Relaxed structures from a DFT study of Re on Pb's site in PbZrO3 (Pbam)

They can include metastable forms and reference structures, such as a clean host or a free molecule. Learned potentials proposed many of the starting structures, and made any amorphous part.

A periodic cell (O96Pb31ReZr32, charge +2, atomic moments summing to 2.8 μB), relaxed in r2SCAN:
160
Lattice="0 11.8259 -8.2202 0 -11.8259 -8.2202 -11.8314 0 -8.2202" pbc="T T T"
Zr -10.337 -1.473 -22.553
O -9.367 0.481 -22.051
Re -11.036 1.474 -21.039
O -10.474 -1.932 -20.551
O -10.399 3.464 -20.523
O -11.422 0.376 -19.264
O -5.84 0.032 -18.86
O -11.772 5.891 -18.75
O -11.799 -5.852 -18.636
Zr -10.274 -1.401 -18.552
Zr -10.377 4.334 -18.551
Zr -10.423 -7.384 -18.502
O -8.642 -0.19 -18.549
Zr -7.444 1.47 -18.502
O -9.122 -3.111 -18.267
O -6.163 -2.783 -18.304
O -5.753 2.846 -18.223
O -8.756 2.989 -18.127
O -11.787 2.958 -17.974
Pb -7.616 -7.468 -16.49
Pb -10.087 -4.349 -16.469
Pb -7.175 -1.482 -16.481
O -10.699 -1.155 -16.496
Pb -4.728 1.515 -16.481
O -10.066 4.79 -16.468
O -7.721 7.046 -16.46
O -10.132 -7.173 -16.393
O -7.727 -4.819 -16.428
O -4.747 -1.172 -16.445
O -7.066 1.111 -16.43
Pb -10.569 1.561 -16.415
Pb -7.68 4.382 -16.434
Pb -10.083 7.412 -16.424
O -9.052 -3.093 -14.677
O -3.108 -3.059 -14.663
O -11.648 2.802 -14.661
O -8.972 8.893 -14.654
O -8.546 -8.592 -14.565
O -6.072 -2.899 -14.594
O -5.69 2.776 -14.614
O -8.678 3.103 -14.617
O -2.725 3.142 -14.604
O -11.443 -9.288 -14.532
Zr -1.659 1.447 -14.498
Zr -10.352 -7.426 -14.359
Zr -4.487 -7.388 -14.415
Zr -7.366 -4.426 -14.38
Zr -10.307 -1.475 -14.409
Zr -4.423 -1.5 -14.392
Zr -7.453 1.448 -14.385
Zr -10.429 4.465 -14.409
Zr -4.518 4.462 -14.385
Zr -7.351 7.385 -14.381
Zr -7.527 -10.354 -14.317
O -8.907 0.017 -14.269
O -5.963 5.887 -14.255
O -6.043 -6.026 -14.188
O -3.026 0.027 -14.239
O -8.93 5.961 -14.062
O -3.001 -5.883 -14.026
O -5.95 -0.037 -13.992
O -2.99 5.93 -14.011
O -8.971 -5.954 -13.868
O -0.108 -0.001 -13.855
Pb -4.755 -10.349 -12.378
Pb -1.81 -7.385 -12.37
Pb -7.49 -7.327 -12.443
Pb -10.686 1.48 -12.381
Pb -4.791 1.503 -12.382
O -1.14 1.957 -12.402
Pb -7.745 4.422 -12.364
Pb -1.757 4.503 -12.391
O -7.17 -9.972 -12.302
O -4.297 -7.755 -12.341
Pb -10.071 -4.438 -12.259
Pb -4.142 -4.442 -12.277
O -7.571 -4.077 -12.333
O -1.646 -4.066 -12.337
O -10.486 -1.796 -12.338
O -4.556 -1.834 -12.318
Pb -1.262 -1.571 -12.254
Pb -7.062 -1.487 -12.269
O -7.222 1.834 -12.327
O -10.22 4.098 -12.347
O -4.342 4.08 -12.34
Pb -10.059 7.374 -12.263
Pb -4.111 7.393 -12.315
O -7.561 7.725 -12.328
O -4.607 9.982 -12.327
Pb -7.079 10.322 -12.179
O -8.878 -6.011 -10.749
O -2.92 -5.929 -10.649
O -11.802 0.013 -10.628
O -5.856 0.03 -10.599
O -8.873 5.893 -10.612
O -2.932 5.88 -10.611
O -5.904 -5.904 -10.483
O -2.72 -0.127 -10.48
O -8.828 -0.046 -10.425
O -5.898 5.928 -10.421
Zr -4.494 -7.388 -10.284
Zr -7.351 -4.464 -10.291
Zr -1.432 -4.426 -10.272
Zr -10.283 -1.47 -10.283
Zr -4.321 -1.429 -10.278
Zr -7.449 1.465 -10.262
Zr -1.435 1.515 -10.291
Zr -4.493 4.432 -10.293
Zr -1.388 7.332 -10.29
Zr -7.34 7.353 -10.271
Zr -4.361 10.36 -10.269
O -2.789 -8.748 -10.062
O -9.107 -3.153 -10.057
O -6.118 -2.828 -10.057
O -0.301 -2.655 -10.143
O -11.68 2.831 -10.096
O -2.797 2.988 -10.076
O -8.723 3.068 -10.073
O -3.186 -3.134 -10.046
O -5.781 2.846 -9.98
O -3.148 8.702 -10.046
O -0.184 9.005 -10.026
Pb -10.569 1.477 -8.373
Pb -1.771 -7.384 -8.299
O -1.159 1.009 -8.272
Pb -1.699 4.362 -8.269
Pb -1.225 10.246 -8.284
O -1.181 -10.656 -8.234
O -4.127 -7.056 -8.229
O -1.739 -4.769 -8.218
Pb -4.197 -4.347 -8.178
Pb -7.079 -1.574 -8.238
Pb -1.27 -1.536 -8.161
O -4.695 -1.167 -8.233
O -10.629 -1.071 -8.187
O -7.233 1.174 -8.167
Pb -4.759 1.54 -8.181
O -4.181 4.738 -8.231
O -1.737 7.076 -8.229
Pb -4.139 7.436 -8.246
O -6.03 -2.909 -6.492
O -3.121 -3.086 -6.383
O -0.149 -2.88 -6.382
O -5.731 2.78 -6.363
O -2.769 3.081 -6.443
O -0.158 9.039 -6.392
Zr -1.406 -4.475 -6.156
Zr -1.55 1.441 -6.21
Zr -1.437 7.385 -6.172
Zr -4.409 -1.484 -6.15
O -3.017 0.022 -6.039
O -0.058 5.883 -6.024
O -0.068 -6.067 -5.922
O -6.055 -0.07 -5.845
O -0.033 -0.037 -5.816
O -1.336 1.801 -4.152
O -1.627 -4.103 -4.105
Pb -1.148 -1.485 -4.11
O -2.9 -0.056 -2.201
Zr -1.544 1.471 -2.107

A periodic cell (O96Pb31ReZr32, charge +4, atomic moments summing to 0.9 μB), relaxed in r2SCAN:
160
Lattice="0 11.8259 -8.2202 0 -11.8259 -8.2202 -11.8314 0 -8.2202" pbc="T T T"
O -11.644 0.314 -22.008
O -11.521 2.927 -21.967
O -10.5 -1.831 -20.55
O -9.524 1.502 -20.545
Re -11.226 1.593 -20.55
O -11.644 0.313 -19.093
O -11.522 2.927 -19.133
O -5.751 0.167 -18.735
Zr -7.496 1.469 -18.576
Zr -10.406 -7.388 -18.523
Zr -10.274 -1.455 -18.534
O -8.675 -0.195 -18.494
O -6.179 -2.755 -18.386
O -9.109 -3.091 -18.26
Zr -10.306 4.485 -18.344
O -8.731 3.084 -18.235
O -5.865 2.969 -18.087
Pb -7.243 -1.42 -16.557
Pb -4.785 1.465 -16.56
O -10.281 -7.055 -16.456
Pb -10.088 -4.325 -16.496
O -10.687 -1.175 -16.484
O -7.149 1.126 -16.473
O -7.727 -4.743 -16.432
O -4.795 -1.256 -16.44
Pb -7.438 4.23 -16.405
O -10.282 4.772 -16.423
O -7.727 7.084 -16.448
Pb -10.088 7.501 -16.384
O -10.687 10.652 -16.396
Pb -10.542 1.343 -16.139
O -5.833 2.928 -14.77
O -8.736 3.056 -14.676
O -8.729 -8.74 -14.642
O -3.181 -3.15 -14.622
O -9.128 -3.145 -14.621
O -2.774 3.087 -14.612
O -9.107 8.737 -14.621
Zr -10.306 -7.342 -14.536
O -6.155 -2.829 -14.477
O -0.27 -2.714 -14.523
O -11.69 2.858 -14.499
Zr -4.476 -7.384 -14.375
Zr -7.377 -4.428 -14.393
Zr -10.309 -1.487 -14.379
Zr -4.429 -1.524 -14.418
O -8.878 -0.006 -14.376
Zr -1.673 1.415 -14.426
Zr -7.435 1.455 -14.388
Zr -10.405 4.439 -14.358
Zr -4.484 4.433 -14.355
Zr -7.347 7.353 -14.394
Zr -7.495 -10.357 -14.305
O -2.912 -0.1 -14.336
O -11.721 0.112 -14.26
O -5.886 5.951 -14.279
Zr -10.274 10.371 -14.346
O -5.992 -5.949 -14.165
O -2.921 -5.951 -13.956
O -5.864 0.059 -14.04
O -8.883 5.919 -14.013
O -2.953 5.919 -13.972
O -8.965 -5.986 -13.894
Pb -4.686 -10.443 -12.33
O -6.951 -9.923 -12.33
O -4.548 -7.764 -12.33
Pb -7.25 -7.274 -12.332
Pb -1.628 -7.239 -12.331
Pb -10.097 -4.465 -12.329
Pb -4.132 -4.427 -12.329
O -7.637 -4.097 -12.33
O -1.669 -4.034 -12.33
O -4.564 -1.782 -12.33
O -10.541 -1.685 -12.33
Pb -1.206 -1.665 -12.329
Pb -7.049 -1.595 -12.33
Pb -4.775 1.358 -12.331
Pb -10.709 1.498 -12.33
O -1.511 1.684 -12.33
O -7.236 1.846 -12.33
O -10.138 4.04 -12.33
O -4.429 4.063 -12.33
Pb -7.689 4.433 -12.329
Pb -1.645 4.466 -12.332
Pb -10.079 7.348 -12.33
Pb -4.127 7.357 -12.33
O -7.569 7.762 -12.33
O -4.545 10.091 -12.33
Pb -7.069 10.152 -12.332
O -8.962 -5.988 -10.765
O -2.92 -5.952 -10.704
O -2.952 5.918 -10.687
O -0.018 -5.901 -10.575
O -5.863 0.061 -10.619
O -8.883 5.918 -10.648
O -0.008 5.851 -10.601
O -5.989 -5.946 -10.496
O -11.718 0.114 -10.399
O -5.886 5.951 -10.381
Zr -1.548 -10.364 -10.286
Zr -4.477 -7.385 -10.286
Zr -7.376 -4.429 -10.267
Zr -1.431 -4.429 -10.257
Zr -10.309 -1.488 -10.28
O -2.91 -0.102 -10.326
O -8.878 -0.007 -10.285
Zr -7.436 1.455 -10.273
Zr -4.484 4.433 -10.306
Zr -1.415 7.322 -10.287
Zr -7.347 7.353 -10.266
Zr -4.383 10.349 -10.263
O -6.155 -2.829 -10.183
Zr -4.429 -1.524 -10.243
Zr -1.673 1.415 -10.234
O -11.693 2.86 -10.16
O -0.269 -2.714 -10.137
O -0.241 9.042 -10.104
O -2.859 -8.792 -10.023
O -3.184 -3.153 -10.041
O -9.129 -3.146 -10.039
O -8.738 3.054 -9.984
O -2.778 3.084 -10.046
O -3.147 8.703 -10.018
O -5.834 2.928 -9.89
Pb -10.545 1.342 -8.521
Pb -1.793 -7.471 -8.281
O -1.111 1.306 -8.283
Pb -7.438 4.231 -8.256
Pb -4.187 7.434 -8.268
Pb -1.282 10.283 -8.332
O -1.112 -10.52 -8.156
O -4.1 -6.979 -8.224
O -1.725 -4.788 -8.215
Pb -4.188 -4.392 -8.171
O -4.795 -1.258 -8.22
O -7.149 1.126 -8.188
Pb -1.793 4.355 -8.161
O -4.099 4.847 -8.217
O -1.725 7.037 -8.225
Pb -1.28 -1.542 -8.107
Pb -7.242 -1.422 -8.104
Pb -4.785 1.467 -8.104
O -5.863 2.968 -6.573
O -3.147 -3.123 -6.421
O -2.857 3.036 -6.416
O -6.179 -2.754 -6.273
O -0.241 -2.785 -6.335
Zr -1.415 -4.504 -6.153
Zr -4.382 -1.476 -6.177
O -8.676 -0.194 -6.163
O -2.821 -0.129 -6.156
Zr -1.547 1.463 -6.154
Zr -1.431 7.397 -6.183
O -5.752 0.165 -5.925
O -0.019 5.923 -5.863
O -0.011 -5.977 -5.839
O -1.652 -4.01 -4.11
Pb -1.223 -1.618 -4.111
O -1.328 1.669 -4.11
O -2.822 -0.13 -2.064

A periodic cell (O48Pb15ReZr16, charge +3, atomic moments summing to 1.9 μB), relaxed in r2SCAN with forces of up to 0.15 eV/Å left:
80
Lattice="-5.9157 0 8.2202 5.9157 0 8.2202 0 11.8259 0" pbc="T T T"
O -0.232 9.13 1.917
Zr -1.367 7.386 2.002
O 0.112 2.85 2.138
O 0.07 5.925 2.307
O 0.309 0.388 2.637
Re 0.558 1.768 3.964
O -1.37 1.82 4.096
Pb -1.72 4.648 4.061
Pb 1.75 7.353 4.112
O -1.63 7.755 4.09
O 1.352 10.011 4.092
Pb -1.148 10.138 4.078
O 1.573 3.344 4.152
O 0.44 0.544 5.446
O 3.002 5.8 5.659
O -2.855 5.848 5.831
O 0.116 5.98 5.873
Zr 4.402 1.498 6.115
Zr 1.635 10.387 6.099
O -2.767 11.712 6.104
O 3.212 11.662 6.08
Zr 1.475 4.421 6.208
Zr -1.366 7.392 6.177
O -0.247 9.16 6.244
Zr -4.329 10.365 6.158
Zr -1.553 1.508 6.258
O -3.153 8.669 6.354
O 2.753 8.716 6.364
O -2.885 2.962 6.5
O 0.008 3.009 6.463
O 3.098 3.021 6.538
Pb -4.639 1.468 8.09
Pb 4.687 10.31 8.123
O 1.169 10.682 8.141
O -1.106 1.04 8.19
O 4.815 1.131 8.215
Pb 1.254 1.56 8.226
Pb -1.66 4.365 8.187
Pb 4.2 4.409 8.176
O -4.231 4.788 8.238
O 1.762 4.844 8.182
O -1.74 7.077 8.215
O 4.169 7.069 8.184
Pb -4.15 7.459 8.158
Pb 1.759 7.486 8.232
Pb -1.245 10.316 8.247
O -4.73 10.699 8.245
O 0.153 2.877 9.947
O -2.803 3.018 9.898
O 3.059 3.016 9.916
O -3.162 8.699 10.031
O 2.771 8.684 10.044
Zr 4.303 1.484 10.129
O -0.155 8.993 10.072
Zr -4.411 4.419 10.203
Zr 1.56 10.365 10.221
Zr -1.515 1.472 10.273
Zr 1.437 4.464 10.274
Zr -1.414 7.412 10.283
Zr -4.293 10.363 10.296
O -2.763 11.69 10.347
O 3.101 11.724 10.327
O -0.039 5.882 10.47
O 0.132 0.056 10.608
O 3.035 5.873 10.6
O -2.95 5.79 10.776
Pb 1.19 1.454 12.309
O -1.264 1.791 12.308
O 1.615 4.09 12.307
Pb -1.493 4.574 12.304
Pb 1.822 7.507 12.309
O -1.618 7.769 12.312
O 1.44 10.032 12.312
Pb -1.107 10.383 12.324
O 0.175 0.096 14.059
O -0.002 5.91 14.158
Zr -1.407 7.4 14.334
Zr 1.444 4.453 14.35
O 0.142 2.881 14.622
O -0.167 9.021 14.557

A periodic cell (O96Pb31ReZr32, charge -1, atomic moments summing to 1.9 μB), relaxed in r2SCAN:
160
Lattice="0 11.8259 -8.2202 0 -11.8259 -8.2202 -11.8314 0 -8.2202" pbc="T T T"
Zr -10.286 -1.402 -22.574
O -10.557 -1.888 -20.558
O -5.856 0.022 -18.895
O -11.759 0.085 -18.937
O -8.785 -0.11 -18.847
Re -10.205 1.473 -18.846
O -11.808 -5.878 -18.661
O -11.721 2.877 -18.551
Zr -10.403 -7.358 -18.496
Zr -10.322 -1.494 -18.509
Zr -7.41 1.453 -18.514
O -8.795 3.038 -18.508
Zr -10.411 4.495 -18.519
O -9.092 -3.113 -18.279
O -6.14 -2.794 -18.292
O -5.78 2.876 -18.197
Pb -10.657 -10.28 -16.454
O -1.177 1.117 -16.471
O -10.067 4.665 -16.451
Pb -7.678 -7.446 -16.439
O -10.054 -7.042 -16.449
O -7.665 -4.721 -16.446
Pb -10.088 -4.434 -16.416
Pb -7.142 -1.559 -16.423
O -4.759 -1.184 -16.45
O -10.607 -1.124 -16.426
O -7.206 1.131 -16.447
Pb -4.682 1.552 -16.399
O -7.685 7.025 -16.433
Pb -10.089 7.489 -16.406
Pb -7.656 4.461 -16.321
Pb -10.481 1.321 -16.066
O -2.857 3.016 -14.774
O -11.769 -8.924 -14.736
O -5.759 2.841 -14.675
O -8.711 -8.738 -14.636
O -9.081 -3.126 -14.613
O -3.167 -3.116 -14.596
O -6.144 -2.771 -14.597
O -9.093 8.72 -14.621
O -11.786 2.951 -14.465
O -8.661 3.122 -14.542
Zr -7.464 -10.352 -14.369
Zr -10.435 -7.426 -14.373
Zr -4.503 -7.381 -14.372
Zr -7.33 -4.453 -14.379
Zr -4.373 -1.46 -14.391
Zr -7.432 1.451 -14.357
Zr -4.466 4.435 -14.38
Zr -10.439 4.451 -14.377
Zr -7.33 7.388 -14.378
O -11.776 -5.858 -14.276
Zr -10.293 -1.52 -14.323
O -2.962 -0.007 -14.338
Zr -1.485 1.48 -14.313
O -5.933 5.883 -14.289
O -8.763 11.738 -14.266
O -5.865 -5.865 -14.236
O -8.798 -0.097 -14.171
O -11.772 5.988 -14.216
O -8.845 -5.908 -14.089
O -0.085 -0.081 -14.146
O -8.848 5.902 -14.058
O -2.905 -5.965 -13.991
O -5.881 0.038 -14.023
O -2.921 5.864 -14.015
Pb -4.739 -10.385 -12.358
O -7.138 -9.959 -12.355
O -10.188 -7.534 -12.368
Pb -10.045 -4.535 -12.38
Pb -1.132 -1.452 -12.412
Pb -7.733 4.418 -12.361
Pb -10.052 7.389 -12.371
Pb -7.07 10.341 -12.365
O -4.292 -7.757 -12.328
Pb -7.751 -7.403 -12.349
Pb -1.797 -7.369 -12.314
Pb -4.1 -4.422 -12.312
O -7.561 -4.079 -12.329
O -1.622 -4.054 -12.328
O -10.503 -1.882 -12.309
O -4.565 -1.805 -12.333
Pb -7.074 -1.466 -12.342
Pb -4.671 1.448 -12.307
Pb -10.712 1.494 -12.268
O -7.243 1.84 -12.319
O -1.731 1.789 -12.336
O -4.273 4.035 -12.33
O -10.168 4.111 -12.321
Pb -4.091 7.402 -12.286
O -7.551 7.74 -12.342
O -4.568 9.98 -12.338
Pb -1.779 4.424 -12.248
O -2.931 -5.929 -10.665
O -11.811 0.014 -10.661
O -2.926 5.871 -10.681
O -8.865 -5.897 -10.615
O -5.899 0.012 -10.634
O -8.848 5.893 -10.627
O -5.886 -5.868 -10.428
O -8.87 -0.009 -10.433
O -0.013 5.941 -10.432
O -5.869 5.956 -10.418
Zr -1.57 -10.373 -10.268
Zr -4.514 -7.375 -10.272
Zr -7.342 -4.433 -10.281
Zr -1.423 -4.436 -10.272
Zr -10.296 -1.48 -10.263
Zr -4.383 -1.472 -10.267
O -2.939 -0.023 -10.343
Zr -7.447 1.464 -10.278
Zr -1.536 1.468 -10.296
Zr -4.5 4.45 -10.27
Zr -7.353 7.378 -10.285
Zr -1.422 7.409 -10.258
Zr -4.396 10.347 -10.277
O -3.176 -3.127 -10.061
O -6.116 -2.804 -10.054
O -11.649 2.82 -10.07
O -3.211 8.659 -10.09
O -2.818 -8.769 -9.994
O -9.045 -3.075 -9.969
O -0.214 -2.782 -10.001
O -5.734 2.837 -10.007
O -8.702 3.074 -10.011
O -2.775 3.091 -9.969
O -0.207 9.027 -10.041
Pb -1.753 -7.488 -8.203
O -4.158 -7.001 -8.228
O -1.788 -4.747 -8.225
Pb -4.181 -4.402 -8.226
Pb -7.149 -1.489 -8.221
Pb -1.225 -1.534 -8.167
O -10.636 -1.162 -8.213
O -4.744 -1.168 -8.217
O -7.102 1.125 -8.213
O -1.103 1.194 -8.214
Pb -4.708 1.526 -8.203
Pb -1.768 4.361 -8.18
O -4.129 4.827 -8.218
O -1.805 7.054 -8.218
Pb -4.195 7.427 -8.212
Pb -1.203 10.392 -8.124
O -5.768 2.864 -6.459
O -2.848 3.038 -6.46
O -3.145 -3.108 -6.409
O -6.131 -2.79 -6.382
O -0.186 -2.826 -6.429
O -0.189 8.996 -6.389
Zr -1.427 -4.466 -6.162
Zr -4.374 -1.48 -6.173
Zr -1.548 1.473 -6.166
Zr -1.424 7.387 -6.167
O -2.933 -0.035 -6.04
O -5.865 0.036 -5.8
O 0 -0.013 -5.766
O -1.635 -4.078 -4.112
Pb -1.182 -1.449 -4.064
O -1.384 1.794 -4.101
O -2.911 -0.074 -2.204

A periodic cell (O48Pb15ReZr16, charge -3), relaxed in r2SCAN with forces of up to 0.25 eV/Å left:
80
Lattice="-5.9157 0 8.2202 5.9157 0 8.2202 0 11.8259 0" pbc="T T T"
O 0.019 3.015 1.606
O -0.134 8.972 1.88
O 0.349 0.32 2.023
Zr -1.438 1.44 2.13
Zr 1.395 4.388 2.076
Zr -1.399 7.389 2.062
Zr 1.45 10.365 2.089
O 0.03 5.932 2.177
Re 0.279 0.181 4.13
O -1.07 1.907 4.127
O 1.621 4.139 4.126
Pb -1.807 4.521 4.114
O -1.57 7.53 4.132
Pb -1.636 10.319 4.143
O 1.785 10.336 4.122
Pb 1.804 7.298 4.196
O 3.005 5.893 5.747
O -2.897 5.852 5.836
Zr -1.434 1.448 6.128
O 0.107 5.996 6.058
O -2.903 11.811 6.09
O 0.367 0.347 6.237
Zr 4.34 1.431 6.185
Zr 1.413 4.374 6.178
Zr -1.389 7.378 6.201
Zr -4.383 10.375 6.155
Zr 1.444 10.379 6.162
O 3.203 11.584 6.279
O -2.813 3.039 6.39
O -3.207 8.655 6.373
O 2.712 8.657 6.401
O -0.17 9.004 6.384
O 3.043 3.005 6.451
O 0.004 3.043 6.626
Pb 4.585 10.386 8.091
O 4.71 1.148 8.216
Pb -4.719 1.458 8.237
Pb -1.726 4.281 8.159
O -4.145 4.794 8.232
O 1.765 4.802 8.242
O -1.761 7.051 8.24
O 4.151 7.08 8.228
Pb 1.726 7.468 8.213
O -4.735 10.589 8.159
O -1.202 1.199 8.256
Pb 1.198 1.476 8.258
Pb 4.207 4.271 8.326
Pb -4.177 7.45 8.269
O 1.236 10.588 8.303
Pb -1.322 10.373 8.408
O -3.135 8.725 9.991
O 0.106 2.89 10.123
O -2.843 3.045 10.056
O 3.123 3.051 10.087
O 2.741 8.675 10.106
O -0.241 9.05 10.083
O -2.764 11.631 10.147
Zr -1.586 1.428 10.285
Zr 1.412 4.449 10.274
Zr -1.441 7.385 10.289
Zr 1.531 10.36 10.316
O 2.994 0.003 10.421
O 0.027 5.963 10.471
O 0.079 0.087 10.586
O 2.993 5.867 10.645
O -2.95 5.918 10.71
Pb 1.091 1.509 12.307
O -1.366 1.75 12.345
O 1.63 4.126 12.349
Pb -1.85 4.398 12.294
O -1.647 7.799 12.345
O 1.145 9.988 12.347
Pb 1.824 7.372 12.381
Pb -1.282 10.294 12.409
O 0.103 0.108 14.077
O 0.079 6.005 14.233
Zr 1.418 4.427 14.418
Zr -1.426 7.373 14.413
O 0.068 2.916 14.606
O -0.301 9.098 14.566

A periodic cell (O48Pb15ReZr16, charge -3), relaxed in r2SCAN with forces of up to 0.35 eV/Å left:
80
Lattice="-5.9157 0 8.2202 5.9157 0 8.2202 0 11.8259 0" pbc="T T T"
O -0.207 9.036 1.838
Zr -1.471 1.463 2.043
Zr 1.427 4.437 2.05
Zr -1.426 7.391 2.079
Zr 1.506 10.409 2.091
Re 1.58 1.541 2.249
O -0.031 3.004 2.217
O 0.062 6.022 2.209
O 0.035 0.051 2.516
Pb -1.79 4.314 4.046
Pb 1.797 7.321 4.038
O -1.735 1.773 4.13
O -1.638 7.772 4.126
O 1.3 9.918 4.131
O 1.629 4.359 4.154
Pb -1.176 10.409 4.212
O -2.911 5.877 5.786
O 0.023 0.003 5.898
O 3.006 5.887 5.956
O -2.739 11.578 6.001
O 3.094 11.712 6.009
Zr -1.445 1.451 6.088
Zr 1.401 4.416 6.145
Zr -4.364 10.359 6.143
Zr 1.557 10.415 6.112
Zr 4.393 1.482 6.166
O -0.021 5.916 6.155
Zr -1.441 7.373 6.165
O -3.227 8.636 6.349
O 3.037 3.021 6.425
O -2.78 3.113 6.441
O -0.228 9.026 6.399
O 0.056 2.907 6.505
O 2.777 8.752 6.452
Pb -4.403 1.347 7.933
Pb -1.726 4.43 8.096
O 4.626 1.191 8.207
Pb 1.191 1.536 8.236
Pb 4.117 4.334 8.178
O -4.141 4.801 8.227
O 1.759 4.763 8.238
O -1.806 7.071 8.225
O 4.192 7.088 8.238
Pb 1.767 7.454 8.185
Pb -1.166 10.343 8.173
Pb 4.684 10.265 8.199
O -4.666 10.488 8.219
O 1.19 10.676 8.209
O -1.227 1.125 8.252
Pb -4.208 7.491 8.291
O 0.162 2.831 10.047
O 3.081 3.058 10.007
O 2.792 8.75 9.976
O -0.15 8.969 10.01
O -3.16 8.73 10.111
Zr -1.573 1.445 10.296
O -2.816 3.132 10.347
Zr 1.423 4.458 10.273
Zr -1.416 7.396 10.284
Zr 1.543 10.348 10.283
O -0.017 5.901 10.426
O 2.961 11.804 10.386
O 2.98 5.892 10.644
O -2.958 5.952 10.618
O 0.003 11.805 10.644
O -2.902 11.751 10.782
Pb 1.186 1.483 12.24
O -1.236 1.862 12.349
O 1.639 4.061 12.332
Pb -1.831 4.39 12.304
O -1.641 7.698 12.342
O 1.396 9.958 12.322
Pb 1.792 7.362 12.427
Pb -1.214 10.417 12.383
O 0.001 11.79 13.953
O 0.131 6.052 14.23
Zr 1.41 4.444 14.394
Zr -1.427 7.368 14.391
O -0.013 3.041 14.586
O -0.229 9.039 14.591

A periodic cell (O48Pb15ReZr16, charge +5), relaxed in r2SCAN with forces of up to 0.12 eV/Å left:
80
Lattice="-5.9157 0 8.2202 5.9157 0 8.2202 0 11.8259 0" pbc="T T T"
O -0.135 8.924 1.835
O 0.334 2.58 2.018
Zr 1.372 10.164 2.068
O -0.105 5.73 2.316
O 0.006 0.108 2.538
Re 0.876 1.491 3.638
O -1.122 1.856 4.028
Pb -1.691 4.559 4.019
O -1.657 7.749 4.083
O 1.347 9.995 4.11
O 1.425 3.152 4.164
Pb 1.716 7.286 4.181
Pb -1.305 10.117 4.218
O 0.711 0.635 5.216
O 2.951 5.792 5.686
O -2.914 5.864 5.796
O 0.056 5.902 5.849
O -2.626 11.638 5.966
Zr 4.383 1.488 6.111
Zr 1.649 10.304 6.104
Zr -1.529 1.585 6.165
Zr 1.454 4.375 6.249
Zr -1.385 7.348 6.154
O -0.291 9.163 6.237
Zr -4.288 10.413 6.178
O 3.26 11.575 6.158
O -2.925 2.927 6.32
O -3.179 8.659 6.303
O 2.754 8.689 6.421
O 3.035 2.972 6.502
O -0.01 2.971 6.627
Pb -4.715 1.465 8.04
Pb 4.614 10.361 8.018
Pb 4.225 4.38 8.13
Pb -4.163 7.471 8.109
O 1.111 10.702 8.104
O -1.274 1.074 8.182
O 4.744 1.171 8.23
Pb 1.264 1.502 8.197
Pb -1.629 4.437 8.169
O -4.238 4.746 8.217
O 1.73 4.797 8.195
O -1.779 7.037 8.195
O 4.136 6.978 8.196
Pb 1.716 7.469 8.287
Pb -1.253 10.334 8.252
O -4.589 10.708 8.263
O 0.217 2.747 9.999
O 3.152 3.134 10.03
O -2.666 3.212 10.033
O -3.085 8.807 10.021
O -0.089 8.847 10.014
O 2.82 8.78 9.975
Zr 4.22 1.446 10.169
Zr -4.418 4.431 10.15
Zr 4.458 7.32 10.228
Zr 1.464 10.334 10.228
O 2.799 0.076 10.309
Zr -1.425 1.581 10.257
Zr 1.438 4.475 10.275
Zr -1.46 7.406 10.278
O -0.195 5.737 10.4
O -0.236 11.668 10.487
O 2.888 5.94 10.649
O -3.091 5.862 10.779
O -3.526 0.796 11.178
Pb -1.518 4.551 12.22
Pb 1.199 1.512 12.341
O -1.17 1.79 12.321
O 1.471 4.045 12.299
O -1.626 7.727 12.323
O 1.362 10.092 12.314
Pb 1.764 7.458 12.413
Pb -1.112 10.277 12.421
O 0.213 0.134 14.192
O 0.017 5.941 14.181
Zr 1.419 4.45 14.324
Zr -1.429 7.358 14.36
O -0.204 9.046 14.552
O 0.084 2.902 14.65
